Formula  Symmetry  System  Method  Calculated bandgap [eV]  measured
ordered Zn$_{0.5}$Cd$_{0.5}$O  #187  -  HSE12s  1.50  -
Ga$_{6}$NP$_{4}$As  #156  -  HSE06  0.26  -
AgLaO2  P63/mmc  -  HSE06  2.63  -
Ba$_{2}$Sb$_{2}$O$_{7}$  #74  -  r2SCAN  1.86  -
δ′-NbN  P63/mmc  -  rMGGAC  0.00  NbN (Fm-3m): band gap = 0 eV (a metal, no gap)
chalcopyrite zinc germanium phosphide  #122  +2.4% biaxial strain in the (001) plane  HSE06  1.76  unstrained ZnGeP2 (chalcopyrite, I-42d): band gap = 2.2 eV (298 K)
ZrSn$_{2}$S$_{2}$Se$_{4}$  #156  -2.4% uniaxial strain along [0001]  HSE06+D3(BJ)  0.96  -
La$_{2}$AsTe  #123  -  HISS  0.00  -
CuInSn  P63mc  on the lattice of AuInSn  HISS  0.00  -
Ga$_{5}$AlN$_{2}$Sb$_{4}$  #156  -  MVS  0.00  -
ε-InSe  P-6m2  +2.4% biaxial strain in the (0001) plane  HSE06+D3(BJ)  0.68  unstrained InSe (P-6m2): band gap = 1.31 eV (4 K, near-band-edge photoluminescence peak)
Hf$_{3}$ZrN$_{2}$S$_{2}$  #156  -  vdW-DF3-opt1  0.00  -
Sr$_{2}$NiCuSb$_{2}$  #187  +2.4% biaxial strain in the (0001) plane, other dimensions held  HSE06  0.00  -
monoclinic hafnium oxide  #14  +1% biaxial strain in the (010) plane  LAK  4.83  unstrained HfO2 (monoclinic, P21/c): band gap = 5.8 eV
Cd$_{7}$S$_{5}$SeTe  #160  -  PBEsol  0.00  -
Sr$_{2}$CN$_{2}$F$_{2}$  #164  -  B1WC  5.11  -
BaMgS2  Pnma  -  SCAN  2.83  -
TaRuPt$_{4}$  #216  -  PBEsol  0.00  -
K$_{3}$Ag$_{3}$Sb$_{2}$  #166  -  M08-SO  3.19  -
Pb7S2Se3Te2  R3m  -  TASK  1.60  -
MgZnO2  I41/amd  -0.8% uniaxial strain along [001]  PBEsol  1.92  Mg0.5Zn0.5O (alloy): band gap = 4.5 eV (film)
tin disulfide (SnS$_{2}$)  #72  -  DD-r2SCANH  3.75  SnS2 (CdI2 type, P-3m1): band gap = 2.21 eV (indirect, optical absorption)
CuSn2  I4/mcm  on the lattice of AgSn2  MS1  0.00  -
Li$_{3}$Cl$_{2}$At  #44  -  LDA (VWN)  3.02  -
LaTaN$_{2}$O  #26  -  HISS+SOC  2.45  LaTaN2O (C2/m): band gap = 1.99 eV (powder, diffuse reflectance)
cubic boron arsenide  -  -1% biaxial strain in the (110) plane  GFN1-xTB (tight binding)  1.12  unstrained BAs (zincblende, F-43m): band gap = 1.82 eV
NaTaN$_{2}$  #122  -  PBE0-1/3  5.05  -
Zr$_{2}$InN MAX phase  -  +1.5% biaxial strain in the (0001) plane  WC  0.00  -
In$_{4}$PBiSb$_{2}$  #38  -  r2SCAN  0.00  -
Tl$_{2}$PdCl$_{3}$Br  #38  +0.8% uniaxial strain along [001]  TASK  1.48  -
strontium orthovanadate (Sr$_{3}$V$_{2}$O$_{8}$)  #166  +3% biaxial strain in the (10-10) plane, other dimensions held  HSE06  5.19  unstrained Sr3V2O8 (R-3m): band gap = 3.45 eV (powder, 295 K, UV-visible diffuse reflectance)
In$_{5}$N$_{3}$As$_{2}$  #5  -  r2SCAN  0.00  -